Simulation summary

Q: What does a learned potential, quasi-harmonic to first order, on a structure that the potential relaxed and DFT didn't give for MoNa4Rh6Sb6 (space group Im-3m, cubic)?
A: The mean linear thermal expansivity at 300 K calculated with a machine-learned force field (MLFF) is 9.9 ppm/K, the average linear CTE (300–1000 K, MLIP) is 10.3 ppm/K, the Grüneisen parameter γ at 300 K (MLIP) is 1.52, the thermal pressure coefficient at 300 K from a machine-learning potential is 3.19 MPa/K, the lattice thermal expansion coefficient (1/a)(da/dT) at 300 K with an ML potential is 9.9 ppm/K and the α_b (300 K, MLIP) is 9.9 ppm/K.

Q: What does DFT-r2SCAN give for NaOs2P2 (space group I4/mmm, tetragonal)?
A: The electrical resistivity at 300 K is 38.2 μΩ-cm.

Task: estimate the r2SCAN+rVV10, from the optical spectrum result for BiO4ThY2 (space group P4/mmm, tetragonal).
Answer: plasma frequency of the Drude term 3.97 eV

Task: estimate the r2SCAN+rVV10 result for Sr2Cd2I (space group P63/mmc).
Answer: ρ_calc 4.93 g/cm^3, cohesive energy E_c 2.40 eV per atom and density of states at the Fermi level 0.52 per eV per atom

Q: What does DFT-r2SCAN give for Ga2Li (space group I4/mmm, tetragonal)?
A: The ρ_calc is 4.60 g/cm^3, the E_hull (compound itself excluded from the hull) is 182 meV per atom, the cohesive energy E_c is 2.53 eV per atom and the density of states at the Fermi level is 0.25 per eV per atom.

Q: What does the Bethe-Salpeter equation (on r2SCAN's bands, from G0W0's gap) give for B2CsO6Ta (space group Pmn2_1, orthorhombic) (gap: G0W0)?
A: The calculated lowest dipole-allowed excitonic transition energy (using the G_0W_0 gap) is 5.53 eV.

Task: estimate the DFT-r2SCAN result for CaAg2Si2 (space group I4/mmm).
Answer: E_form -0.30 eV per atom

Q: What does r2SCAN+D4, averaged at 300 K give for BiBrCdO2 (space group Cmcm, orthorhombic)?
A: The average effective mass of holes is 1.52 mₑ.

Q: What does DFT-HSE06 give for strontium dihydride (space group P4_2/mnm, tetragonal)?
A: The calculated minimum direct energy gap is 3.64 eV, the ρ_calc is 2.50 g/cm^3 and the E_hull (compound itself excluded from the hull) is 130 meV per atom.
Experiment gives SrH2 (orthorhombic, Pnma) a density of 3.26 g/cm³.

Q: What does DFT-PBEsol give for AsKZn (space group P6_3/mmc, hexagonal)?
A: The V/N is 25.8 Å³/atom.
In experiments on it, the volume is 26.43 Å³/atom (diffraction).

Task: estimate the DFT-r2SCAN result for ThCr2Si2-type As2BaPd2 (space group I4/mmm, tetragonal).
Answer: spectral width of the transparent region above the lowest plasmon frequency 0.00 eV, energy width of the hyperbolic regime 0.00 eV, C*_ab 10, lightness index L* 77, a* (redness/greenness) -1 and b* component in CIE L*a*b* color space 10

Q: What does r2SCAN+rVV10 give for AgAuBr6Rb2 (space group C2/m, monoclinic)?
A: The splitting between the top two valence bands at the VBM is 0.95 eV, the minimum interband spacing to the next-higher band over near-edge electron states is 3.17 eV, the closest approach in energy of the top valence band to the next lower band around the VBM is 0.83 eV, the max(⟨m_e*⟩, ⟨m_h*⟩) is 0.53 mₑ and the electron–hole directional contrast is 11.2.

Task: estimate the DFT-HSE06 result for Be2S3Zn (space group Cmc2_1, orthorhombic).
Answer: calculated energy gap 4.75 eV

Q: What does r2SCAN+rVV10 give for TiSiPo (space group P4/nmm)?
A: The E_form is -0.52 eV per atom.

Q: What does DFT-r2SCAN give for barium metasilicate (space group Cmc2_1, orthorhombic)?
A: The electronic contribution to the dielectric constant is 2.85, the frequency of the softest optical mode at the Brillouin-zone center is 29 1/cm, the ω_max(Γ) with LO–TO splitting is 1068 1/cm and the average frequency of the IR-active modes is 80 1/cm.

Q: What does r2SCAN+rVV10 give for plumbous iodide (space group Pmma, orthorhombic)?
A: The static dielectric constant κ is 16.5.
Measurements on PbI2 (P-3m1) find a static permittivity of 20.8 (at 0.5 to 1 MHz).

Q: What does DFT-PBEsol give for B2CCo2Y (space group I4/mmm, tetragonal)?
A: The ρ_calc is 6.39 g/cm^3 and the density of states at the Fermi level is 0.62 per eV per atom.

Task: estimate the r2SCAN+rVV10 result for BaPb2S3 (space group Pmmn, orthorhombic).
Answer: effective mass of electrons 0.60 mₑ

Q: What does DFT-PBEsol give for KNiP (space group I4/mmm)?
A: The ρ_calc is 3.17 g/cm^3 and the density of states at the Fermi level is 0.52 per eV per atom.

Q: What does r2SCAN+rVV10 give for hexagonal lanthanum tribromide (remark: without LO-TO splitting)?
A: The ω_max(Γ) is 161 1/cm.

Task: estimate the DFT-r2SCAN result for orthorhombic platinum monosilicide (space group Pnma, orthorhombic).
Answer: V/N 15.1 Å³/atom
Experimentally, it has a volume of 14.95 Å³/atom (diffraction).

Q: What does r2SCAN+rVV10 give for BrIn2Te (space group R-3m, rhombohedral)?
A: The calculated energy gap is 0.00 eV.

Q: What does DFT-HSE06 give for KNa2NbO4 (space group I-42m, tetragonal)?
A: The calculated energy gap is 5.87 eV.

Q: What does r2SCAN+rVV10 give for Zn(NH3)CN2 (space group P212121)?
A: The V/N is 10.4 Å³/atom.

Q: What does DFT-r2SCAN give for AsCaNa (space group P4/nmm, tetragonal) (remark: without LO-TO splitting)?
A: The ω_max(Γ) is 238 1/cm.

Task: estimate the r2SCAN+rVV10 result for LiTe2 (space group P-3m1, trigonal).
Answer: net magnetization 0.00 μB/atom

Task: estimate the DFT-r2SCAN result for BiSe3Tl3 (space group R3m, rhombohedral).
Answer: V/N 32.0 Å³/atom

Q: What does r2SCAN+rVV10 give for BiCrS3 (space group R3c, rhombohedral)?
A: The E_form is -0.67 eV per atom.

Q: What does r2SCAN+rVV10 give for hafnium carbodiimide (space group C2/c, monoclinic) (gap: HSE06, wavelength: 589, thickness: 500)?
A: The calculated Kane energy parameter of the lowest vertical band-to-band transition is 1.70 eV.

Task: estimate the DFT-HSE06 result for AsBePSr (space group P2_1/m, monoclinic).
Answer: calculated energy gap 0.00 eV

Q: What does Boltzmann equation in PET-OMAD (on a structure that the potential relaxed and DFT didn't) give for O4PbZr (space group P2/c, monoclinic) (temperature: 300)?
A: The MFP below which phonons contribute 50% of κ_lat at 300 K (ML potential, BTE) is 31.6 nm.

Task: estimate the DFT-HSE06 result for NaZnP (space group Pnma).
Answer: calculated energy gap 1.99 eV